First-principles data

monoclinic ordered Mg<sub>0.5</sub>Cd<sub>0.5</sub>SiAs<sub>2</sub> [Pc]
functional: r2SCAN+rVV10
remark: without LO-TO splitting
highest zone-center phonon frequency: 407 cm-1

Rb2UHfO6 [P4/mmm]
functional: r2SCAN
remark: without LO-TO splitting
highest zone-center phonon frequency: 771 cm-1

cubic GeLu<sub>2</sub>Te<sub>4</sub> [Fd-3m]
functional: r2SCAN+rVV10
remark: without LO-TO splitting
highest zone-center phonon frequency: 161 cm-1

monoclinic C<sub>3</sub>In<sub>2</sub>N<sub>6</sub> [C2/m]
functional: r2SCAN
remark: without LO-TO splitting
highest zone-center phonon frequency: 2106 cm-1

monoclinic strontium lanthanum bromide (SrLaBr<sub>5</sub>) [P2<sub>1</sub>/m]
functional: r2SCAN+rVV10
remark: without LO-TO splitting
highest zone-center phonon frequency: 189 cm-1

orthorhombic lithium oxide (Li<sub>2</sub>O<sub>2</sub>) [Pmmn]
functional: r2SCAN
remark: without LO-TO splitting
highest zone-center phonon frequency: 867 cm-1
experiment: Li2O2 (P63/mmc): highest zone-centre phonon = 790 cm⁻¹ (powder, Raman)

monoclinic Br<sub>2</sub>IRb [P2<sub>1</sub>/m]
functional: r2SCAN+rVV10
remark: without LO-TO splitting
highest zone-center phonon frequency: 201 cm-1

tetragonal lithium copper fluoride (LiCuF<sub>4</sub>) [I4/mcm]
functional: r2SCAN+rVV10
remark: without LO-TO splitting
highest zone-center phonon frequency: 658 cm-1

6H-PbI2 [P3m1]
functional: r2SCAN+rVV10
remark: without LO-TO splitting
highest zone-center phonon frequency: 127 cm-1
experiment: PbI2 (P-3m1): highest zone-centre phonon = 93.97 cm⁻¹ (film, Raman spectroscopy)

triclinic zirconium titanium oxide (Zr<sub>11</sub>TiO<sub>24</sub>) [P1]
functional: r2SCAN
remark: without LO-TO splitting
highest zone-center phonon frequency: 739 cm-1

cubic OSZr [P2<sub>1</sub>3]
functional: r2SCAN
remark: without LO-TO splitting
highest zone-center phonon frequency: 579 cm-1

monoclinic AlNaSSe [Cc]
functional: r2SCAN+rVV10
remark: without LO-TO splitting
highest zone-center phonon frequency: 442 cm-1

CaHg2B6O12 [C2]
functional: HSE06
remark: without LO-TO splitting
highest zone-center phonon frequency: 1600 cm-1

orthorhombic O<sub>2</sub>Te [P2<sub>1</sub>2<sub>1</sub>2<sub>1</sub>]
functional: r2SCAN+rVV10
remark: without LO-TO splitting
highest zone-center phonon frequency: 812 cm-1
experiment: O2Te (P43212): highest zone-centre phonon = 786 cm⁻¹ (single crystal, 85 K, Raman scattering)

monoclinic C<sub>2</sub>CdO<sub>4</sub> [P2<sub>1</sub>/c]
functional: r2SCAN
remark: without LO-TO splitting
highest zone-center phonon frequency: 1627 cm-1

BaAl2Si2O8 [P21/c]
functional: r2SCAN
remark: without LO-TO splitting
highest zone-center phonon frequency: 1092 cm-1

Na5Co2Al3O10 [C2/m]
functional: r2SCAN+rVV10
remark: without LO-TO splitting
highest zone-center phonon frequency: 736 cm-1

tetragonal potassium strontium tantalum oxide (KSrTaO<sub>4</sub>) [P4/nmm]
functional: r2SCAN
remark: without LO-TO splitting
highest zone-center phonon frequency: 800 cm-1

Tl2SnF6 [P-3m1]
functional: r2SCAN
remark: without LO-TO splitting
highest zone-center phonon frequency: 555 cm-1

CsNbB2O6 [Cm]
functional: r2SCAN
remark: without LO-TO splitting
highest zone-center phonon frequency: 1370 cm-1

orthorhombic F<sub>2</sub>INaO [Cmc2<sub>1</sub>]
functional: r2SCAN
remark: without LO-TO splitting
highest zone-center phonon frequency: 715 cm-1

triclinic O<sub>21</sub>P<sub>6</sub>SiTh<sub>2</sub> [P-1]
functional: r2SCAN
remark: without LO-TO splitting
highest zone-center phonon frequency: 1258 cm-1

PbCl2-type F<sub>2</sub>Sr
functional: HSE06
remark: without LO-TO splitting
highest zone-center phonon frequency: 367 cm-1
experiment: F2Sr (fluorite, Fm-3m): highest zone-centre phonon = 383 cm⁻¹ (300 K)

monoclinic FO<sub>3</sub>PSn [Cc]
functional: r2SCAN
remark: without LO-TO splitting
highest zone-center phonon frequency: 1157 cm-1